Computed values

Compound & Space group & Functional & Remark & Result & measured \\
\hline
hexagonal ScTlS$_2$ & P6$_3$/mmc & HSE06 with spin-orbit coupling & - & calculated E$_{gap}$ 1.24 eV & band gap 1.51 eV (optical) \\
monoclinic MnCo$_2$O$_5$ & C2/c & DFT (PBE) & - & maximum local magnetic moment 2.27 μ_B; net magnetization 0.00 T; abs(P(E$_F$)) 0.0 %; lowest energy among non-FM spin configurations, referenced to FM -15 meV per magnetic atom & - \\
monoclinic SnFe$_2$CaO$_6$ & C2/c & r2SCAN meta-GGA & - & calculated density 4.79 g/cc; atomisation energy per atom 5.25 eV/atom & - \\
rhombohedral Mn$_3$Ca$_2$Sb$_2$O$_{12}$ & R-3 & r2SCAN meta-GGA & the magnetic order is undecided & maximum local magnetic moment 4.12 μ_B; net magnetization 0.00 T; lowest energy among non-FM spin configurations, referenced to FM -1 meV per magnetic atom & - \\
rhombohedral Al$_4$Be$_4$C$_5$ & R3m & DFT (PBE) & - & ΔE$_f$ -0.11 eV/atom & - \\
orthorhombic MnCuNaO$_4$ & Imma & r²SCAN+U & - & calculated density 4.49 g/cc & - \\
LiRuWO6 & R3 & r2SCAN meta-GGA & - & ΔE$_f$ -1.80 eV/atom & - \\
tetragonal Al$_2$BaTe$_4$ & I422 & r²SCAN+rVV10 & - & net spin moment 0.00 μB/atom & - \\